Computed values

With LAK, we obtain for rhombohedral NbMo (R3̄m, #166) a volume per atom of 18 A^3/atom.
With PET-MAD-S 1.6 (machine-learned potential), we obtain for cubic PdSe₂ (ε_biax = +0.8% in the (111) plane) a volume per atom of 21 A^3/atom. Measurements on unstrained PdSe2 (Pbca) find a volume of 21.20 Å³/atom (diffraction).
With PET-OMAD-S (machine-learned potential), we obtain for hexagonal MoP₂ (P6₃/mmc, #194) a volume per atom of 16 A^3/atom.
Calculations on rhombohedral Sc₂O₃ (R3̄c, #167) (under 15 GPa pressure) with rigid-ion Morse (force field) yield a volume per atom of 11 A^3/atom. Experiment gives Sc2O3 (Ia-3) at ambient pressure a volume of 11.89 Å³/atom (296 K, diffraction).
With r2SCAN, we obtain for Si3C2Ge (P3m1) a volume per atom of 13 A^3/atom.
Calculations on InGaZnO4 (R3m) (-1.5% uniaxial strain along [0001]) with LDA yield a volume per atom of 11 A^3/atom.
With PBE, we obtain for orthorhombic ordered Sn₀.₅Si₀.₅O₂ (C222₁, #20) (uniaxial strain ∥ [100]: +0.8%) a volume per atom of 18 A^3/atom.
With PET-OMat-S (machine-learned potential), we obtain for rhombohedral ordered Si₀.₅Ge₀.₃Sn₀.₂ (R3m, #160) (ε_biax = -1.5% in the (0001) plane) a volume per atom of 24 A^3/atom.
With SCAN, we obtain for tetragonal MgTiO₃ (P4mm, #99) (under 5 GPa pressure) a volume per atom of 12 A^3/atom. When MgTiO3 (R-3) at ambient pressure is measured, the volume is 10.26 Å³/atom (diffraction).
Calculations on tetragonal SrCo₉Sn₂ (P4/mbm, #127) with PBE yield a volume per atom of 14 A^3/atom.
With LDA, we obtain for 4H-SiC a volume per atom of 10 A^3/atom. As measured, SiC (R3m) has a volume of 10.33 Å³/atom (diffraction).
With MACE-MPA-0 (machine-learned potential), we obtain for Cu2NiSnS4 (I-42m) a volume per atom of 19 A^3/atom.
Calculations on trigonal ordered Mg₀.₃₇₅Zn₀.₆₂₅O (P3m1, #156) (uniaxial strain ∥ [11̄00]: +3%) with rigid-ion Morse (force field) yield a volume per atom of 12 A^3/atom.
Calculations on monoclinic ordered Na₀.₂₅Li₁.₇₅O (Cm, #8) with SevenNet-0 (machine-learned potential) yield a volume per atom of 9 A^3/atom.
With PET-OMAD-S (machine-learned potential), we obtain for Cs4Sb3Br3 (Cm) a volume per atom of 45 A^3/atom.
With PBEsol, we obtain for GaBSb2 (P3m1) a volume per atom of 23 A^3/atom.
With PET-MAD-S 1.6+D3(BJ) (machine-learned potential), we obtain for monoclinic As₂S₃ (C2/m, #12) (remark: doubtful: it relaxed to a cell whose proportions differ from the given one's by over 8%) a volume per atom of 22 A^3/atom. Measurements on As2S3 (P21/c) find a volume of 23.38 Å³/atom (diffraction).
With PBEsol, we obtain for rhombohedral NbMoN₂ (R3̄m, #166) a volume per atom of 10 A^3/atom.
With PBE, we obtain for monoclinic Hf₄AuCuAl₆ (C2/m, #12) a volume per atom of 17 A^3/atom.
Calculations on orthorhombic ordered Hf₀.₅Zr₀.₅O₂ (Pban, #50) (ε_biax = +2% in the (100) plane) with PET-OMAD-S (machine-learned potential) yield a volume per atom of 11 A^3/atom.
With PBE, we obtain for monoclinic La₂V₂O₉ (C2/m, #12) (under 10 GPa pressure) a volume per atom of 13 A^3/atom.
Calculations on monoclinic ordered In₀.₃₇₅Ga₀.₆₂₅N (Pm, #6) with GFN1-xTB (tight binding) yield a volume per atom of 14 A^3/atom.
Calculations on orthorhombic BaSrHfPbO₆ (Pmm2, #25) with vdW-DF2 yield a volume per atom of 16 A^3/atom.
Calculations on monoclinic ordered In₀.₅Sc₀.₂₅Al₀.₂₅N (Cm, #8) (uniaxial strain ∥ [100]: -1%) with PBE yield a volume per atom of 14 A^3/atom.
With LDA, we obtain for monoclinic ordered InGa₀.₅Al₀.₅O₃ (Cm, #8) (uniaxial strain ∥ [010]: +0.75%) a volume per atom of 11 A^3/atom.
Calculations on orthorhombic Ag₂FBr (Amm2, #38) (under 4 GPa pressure) with AM05 yield a volume per atom of 17 A^3/atom.
With MACE-MPA-0 (machine-learned potential), we obtain for rhombohedral Ti₅C₂N₃ (R3̄m, #166) (ε_biax = -1% in the (0001) plane) a volume per atom of 10 A^3/atom.
With MACE-MPA-0 (machine-learned potential), we obtain for ScGaAl2N4 (P3m1) (P3m1 order with 30% unlike pairs) a volume per atom of 12 A^3/atom.
Calculations on trigonal ordered Cd₀.₃₇₅Zn₀.₆₂₅S (P3m1, #156) with SevenNet-l3i5 (machine-learned potential) yield a volume per atom of 22 A^3/atom.
With PET-OMAD-S (machine-learned potential), we obtain for rhombohedral Zn₃InAlO₆ (R3m, #160) a volume per atom of 11 A^3/atom.
With rev-vdW-DF2, we obtain for orthorhombic Ca₂GaSn (Amm2, #38) a volume per atom of 29 A^3/atom.
With PBEsol, we obtain for monoclinic ordered In₀.₂₅Ga₀.₂₅Al₀.₅N (Pm, #6) (ε_biax = +2.25% in the (010) plane) a volume per atom of 12 A^3/atom.